We ran DFT-r2SCAN on tetragonal CoFeMn14 (P4/mmm) (remark: doubtful: the cell may not be fully relaxed) and found that its spin polarisation near the Fermi level is -38.17 % and its largest spin moment on one atom is 3.739 μB.

We ran WC on cubic AuCu(110) (Pm-3m) (6.5 Å film) (remark: doubtful: it includes the strain energy of another functional's geometry) and found that its surface energy is 1.27 J/m2.

We ran r²SCAN+rVV10 on monoclinic CrFe2Pd8(001) (C2/m) (11.6 Å film) (remark: not the ground state; doubtful: it includes the strain energy of another functional's geometry) and found that its surface energy is 2.15 J/m2.

We ran r²SCAN+rVV10 on tetragonal K3O8V (I-42m) and found that its computed widest gap near the Fermi level is 1.830 eV and its computed gap between filled and empty levels is 1.458 eV.

When Rh substituting for Mg in wolframite-type MgWO4 (P2/c) (1 in 4) is calculated with DFT-HSE06 (remark: doubtful), the computed widest gap near the Fermi level is 1.174 eV. When undoped MgWO4 (P2/c) is measured, the band gap is 4.95 eV (77 K, excitation threshold of thermally stimulated luminescence).

We ran DFT-r2SCAN on cubic OSSc2Zr6 (Fm-3m) and found that its volume is 21.0 Å³/atom.

We ran PET-OMat-S (machine-learned potential) on LaGaSe2 (Pmc21) and found that its bulk modulus is 56 GPa.

We ran BEEF-vdW on monoclinic Mo3Nb2W6(110) (C2/m) (8.8 Å film) and found that its work function is 4.55 eV.

When a (001)-oriented film of AlGaSc (about 8 Å thick (on the ordered crystal's own axes), with Ge for the outermost Ga) is calculated with PBEsol+SOC, the work function is 3.30 eV.

When CdP2 (Pna21) is calculated with MS0, the computed widest gap near the Fermi level is 1.911 eV and the computed gap between filled and empty levels is 1.911 eV. In experiments on CdP2 (phase not stated), the band gap is 2.02 eV.

When substitutional bromine in diamond cubic silicon (Fd-3m) (1 in 54) is calculated with r²SCAN+rVV10 (remark: doubtful), the substitution energy is 2.63 eV.

We ran r²SCANh on neutral germanium on the tin site in tetragonal Ge9Si2Sn (P-4m2) (48-atom cell) and found that its computed widest gap near the Fermi level is 0.783 eV and its computed gap between filled and empty levels is 0.783 eV.

When Zr6RuSi2 (P-62m) is calculated with BLYP, the volume is 20.6 Å³/atom.

When cubic Ag3Pt (Pm-3m) is calculated with r²SCAN+D3(BJ), the density of states within about 0.4 eV of the Fermi level is 0.291 states/eV per atom.

We ran DFT-PBEsol on Be2Zn2TeSe3 (Pm) and found that its static dielectric constant is 9.4.

When hexagonal Rh5Ru7 (P-6m2) is calculated with DFT-r2SCAN, the formation energy is 0.01 eV/atom.

When tetragonal Au2Yb (I4/mmm) is calculated with r²SCAN+D4, the density of states within about 0.2 eV of the Fermi level is 0.306 states/eV per atom and the mean Fermi velocity is 7.333 10⁵ m/s.

When Pt substituting for Ru in MgRuFeP2 (I-4m2) (1 in 5) is calculated with DFT-PBEsol, the substitution energy is 0.45 eV.

When orthorhombic C5Ta2Ti3(010) (Immm) (4.4 Å film) is calculated with DFT-HSE06, the computed band gap is 0.00 eV.

When monoclinic Hf2O8TiW (C2) is calculated with DFT-PBEsol, the density of states within about 0.4 eV of the Fermi level is 0.442 states/eV per atom, the spin polarisation near the Fermi level is 49.87 % and the largest spin moment on one atom is 0.638 μB.

When neutral arsenic on the aluminum site (site 1 of 3) in triclinic AlAsGaSb (P1) (36-atom cell, from the pure elements) is calculated with DFT-HSE06 (remark: doubtful: it includes the strain energy of another functional's geometry), the formation energy is 2.29 eV.

We ran HSEsol on tetragonal Hf2Ru (P4/mmm) and found that its computed band gap is 0.00 eV.

We ran DFT-HSE06 on rhombohedral CaH2N2Sr3 (R-3m) and found that its computed band gap is 2.09 eV.

We ran DFT (LDA) on neutral hydrogen at an interstitial site in tetragonal B2BaIrRh (I-4m2) (25-atom cell, from the pure elements) (remark: doubtful: it includes the strain energy of another functional's geometry) and found that its formation energy is -0.87 eV.

We ran HSE03 on rhombohedral As4BGa2In(11-20) (R3m) (9.8 Å film) and found that its computed smallest direct gap is 1.085 eV.

We ran DFT-PBEsol on monoclinic Al2HgSe2 (C2/m) and found that its lattice constant a is 6.424 Å, its lattice constant b is 3.710 Å, its lattice constant c is 11.39 Å, its density is 5.136 g/cm³, its mean distance to the nearest neighbour is 2.700 Å and its mean distance from Al to its 4 nearest neighbours is 2.478 Å.

We ran DFT-r2SCAN on a neutral Ag vacancy in Sr2Au3Ag (Cm) (24-atom cell, from the pure elements) and found that its formation energy is 0.54 eV.

We ran DFT-PBEsol on neutral aluminum on the gallium site (next to 2 As and 2 P) in monoclinic Al4As6Ga3P (Cm) (28-atom cell) and found that its computed widest gap near the Fermi level is 1.320 eV and its computed gap between filled and empty levels is 1.320 eV.

When a neutral copper monovacancy (6-fold site) in cubic CaCu7O12 (Im-3) (40-atom cell) is calculated with DFT-PBEsol, the density of states within about 0.4 eV of the Fermi level is 0.692 states/eV per atom.

We ran DFT (LDA) on orthorhombic AuCa2Pt(010) (Amm2) (3.9 Å film) (remark: doubtful: it includes the strain energy of another functional's geometry) and found that its surface energy is 0.93 J/m2.

We ran HISS+SOC on an arsenic-on-antimony substitution in hexagonal IrSb2Zr6 (P-62m) (25% As) and found that its density of states within about 0.4 eV of the Fermi level is 0.502 states/eV per atom.

When a germanium-on-indium substitution (next to 3 Cu and 7 Ni) in monoclinic Cu3In4Ni5 (P2/m) (1 in 8) is calculated with DFT-PBEsol, the substitution energy is -0.84 eV.